First-principles data

## CoN (space group P-6m2)
MS-PBEl results
near-Fermi-level density of states (DOS, window half-width ≈ 0.2 eV): 0.580 states/eV per atom
average Fermi velocity: 3.799 10⁵ m/s
total energy per atom referenced to the zinc-blende (B3) structure: 389.4 meV per atom

## GeSi8C (space group R3m, rhombohedral)
r2SCAN results
ΔE_f: 0.20 eV per atom

## Cs2LiCrH6 (space group P-3m1, trigonal)
MACE-MPA-0 (machine-learned potential) results
remark: without LO-TO splitting
top zone-centre optical mode: 1436 1/cm

## Pb2FeNbO6 (space group Fm-3m, cubic)
HSE06 results
remark: not the ground state
mean atomic volume: 12.7 Å³ per atom

## SrCaNi8Sn4 (space group I422, tetragonal), (110)-plane biaxial strain: +1.6%
PET-OMat-S (machine-learned potential) results
mean atomic volume: 17.1 Å³ per atom

## Sr2ZrTiO6 (space group P4/mmm, tetragonal)
PBEsol+U results
computed band gap: 2.19 eV

## CaTiF6 (space group R-3, rhombohedral)
LC-ωPBE results
strong-absorption onset (α = 10 μm⁻¹): 13.25 eV
R(589 nm): 1.858 %
refractive index at 589 nm: 1.316
absorption index k at 589 nm: 0.000
refractive index at 193 nm: 1.349
absorption index k at 193 nm: 0.000

## CuCrO4 (space group Cmcm, orthorhombic)
r2SCAN results
net spin moment: 0.17 Bohr magnetons per atom

## AgMnSi (space group P4/nmm, tetragonal)
rVV10 results
near-Fermi-level density of states (DOS, window half-width ≈ 0.2 eV): 0.378 states/eV per atom
spin polarisation near the Fermi level: -49.18 %
largest local spin magnetic moment μ_spin: 2.130 μB

## Ti5Al2C3 MAX phase, uniaxially strained by +2% along [11-20]
PET-OMAD-S (machine-learned potential) results
E_strained − E_unstrained: 4.090 meV per atom
σ_uniaxial (tensile > 0): 5.066 GPa

## CO2 (space group P42/mnm, tetragonal), at 1.5 gigapascals
PBEsol+D3(BJ) results
computed minimum vertical band gap: 7.706 eV

## YAuTe2 (space group P-3m1, trigonal)
HSE06 results
computed band gap: 0.41 eV

## MgCdZn2O4 (space group Cmmm)
PBEsol results
m_e*: 0.19 m_0

## TiNbCo5Pt (space group Pmm2)
LDA results
near-Fermi-level density of states (DOS, window half-width ≈ 0.2 eV): 0.940 states/eV per atom

## Y8C2BiSb3 (space group Amm2)
HSE06 results
near-Fermi-level density of states (DOS, window half-width ≈ 0.4 eV): 0.625 states/eV per atom

## langasite-type Ca3Ga3Si2TaO14
r2SCAN results
ΔE_f: -2.93 eV per atom

## C7H9NO2Se (space group P1, triclinic)
rVV10 results
remark: doubtful: the cell isn't fully relaxed
mean atomic volume: 9.8 Å³ per atom

## BiCl5 (space group P63/mmc, hexagonal)
HSE06+D3 results
m_e*: 0.41 m_0

## V3HfCN3 (space group P4/mmm)
PET-OMat-S (machine-learned potential) results
c44: 133.0 GPa
Poisson's ratio (Voigt–Reuss–Hill average): 0.229
isotropic aggregate V_P: 7.595 km s⁻¹
shear sound speed (polycrystalline): 4.501 km s⁻¹
Debye characteristic temperature from elastic data: 694.0 K

## LaTaN2O (space group Fmmm)
HSE06 results
computed band gap: 1.64 eV
experimental value: LaTaN2O (perovskite): optical gap = 2.0 eV (powder, from absorption onset wavelength, diffuse reflectance)

## In3S4 (space group Fd-3m, cubic)
MS2 results
near-Fermi-level density of states (DOS, window half-width ≈ 0.4 eV): 0.327 states/eV per atom

## Fe2Au5Si (space group Pbam)
PBEsol+DMFT results
remark: not the ground state
largest lasting magnetic moment of any d shell in the paramagnetic regime: 2.798 μB
largest instantaneous d-shell magnetic moment: 2.885 μB

## Mo2WGa3O12 (space group C2/m, monoclinic)
SevenNet-l3i5 (machine-learned potential) results
minimum optical phonon frequency ω_min at the Γ point (imaginary modes negative): -83.51 1/cm

## C6H2F4 (space group P21/c), at 4 GPa
r2SCAN+D3(BJ) results
a-axis lattice constant: 4.218 Å
lattice constant b: 9.389 Å
c lattice constant: 5.691 Å
ρ: 2.280 g/cm3
⟨d_NN⟩: 1.251 Å
minimum first-shell distance around F: 1.338 Å
experimental value: C6H2F4 (P21/c): a = 4.472, b = 10.285, c = 6.342 Å (single crystal, 135 K, single-crystal diffraction, on the paper's own axes)

## MnCoF6 (space group R-3, rhombohedral)
MACE-MPA-0 (machine-learned potential) results
remark: not the ground state
minimum optical phonon frequency ω_min at the Γ point (imaginary modes negative): 92.63 1/cm

## pyrite-type PtSb2 (space group Pa-3)
PBEsol results
mean atomic volume: 22.4 Å³ per atom
experimental value: volume = 22.28 Å³/atom (diffraction)

## Cu5Pd (space group P4/mmm, tetragonal)
PET-OMat-S (machine-learned potential) results
ΔE_f: -0.04 eV per atom

## La2HfSn2 (space group Immm, orthorhombic)
r2SCAN results
mean atomic volume: 30.2 Å³ per atom

## Mn3S2Se (space group P63mc)
PBEsol results
near-Fermi-level density of states (DOS, window half-width ≈ 0.4 eV): 0.521 states/eV per atom
spin polarisation near the Fermi level: -60.09 %
largest local spin magnetic moment μ_spin: 4.132 μB

## RbAgSiBr6 (space group P312, trigonal)
SevenNet-0+D3(BJ) (machine-learned potential) results
remark: without LO-TO splitting
top zone-centre optical mode: 380 1/cm

## WCu4 (space group I4/m, tetragonal)
PET-OMat-S (machine-learned potential) results
polycrystalline shear modulus in the Voigt-Reuss-Hill approximation: 33.26 GPa
Young's modulus E in the Hill approximation: 93.65 GPa
c11: 211.1 GPa
c12: 150.0 GPa
c13: 144.4 GPa
c33: 227.2 GPa

## La2NiAlO6 (space group R-3), spins ferromagnetic
r2SCAN results
mean atomic volume: 11.1 Å³ per atom